First-principles data

## BaS2 in #15
GGA-PBE results
cell volume per atom: 30.2 Å³ per atom
measured: volume = 29.04 Å³/atom (diffraction)

## MnP-type PtGe in Pnma
GGA-PBE results
cell volume per atom: 16.9 Å³ per atom
measured: volume = 16.14 Å³/atom (diffraction)

## AlInPt in #216, (001)-plane biaxial strain: +3.6%
r²SCAN results
cell volume per atom: 20.3 Å³ per atom

## SnAl2CdO6 in #164
LDA results
cell volume per atom: 11.1 Å³ per atom

## PdCoSbAs in #25, (001)-plane biaxial strain: +2.4%
PET-OMAD-S (machine-learned potential) results
cell volume per atom: 17.0 Å³ per atom

## GaInPSb in #156
LDA results
cell volume per atom: 26.3 Å³ per atom

## CsCl-type GaIr in #221
LAK results
cell volume per atom: 14.3 Å³ per atom
measured: volume = 13.55 Å³/atom (diffraction)

## VTi3Si4 in #47
GGA-PBE results
cell volume per atom: 14.2 Å³ per atom

## SiGe in #119
WC results
cell volume per atom: 17.1 Å³ per atom

## Mo3Ti2HfN6 in #156
PET-OMAD-S (machine-learned potential) results
cell volume per atom: 10.0 Å³ per atom

## InBiSb2Te6 in #160
rev-vdW-DF2 results
cell volume per atom: 32.8 Å³ per atom

## Zr2LaKO6 in #123
SevenNet-0+D3(BJ) (machine-learned potential) results
cell volume per atom: 14.4 Å³ per atom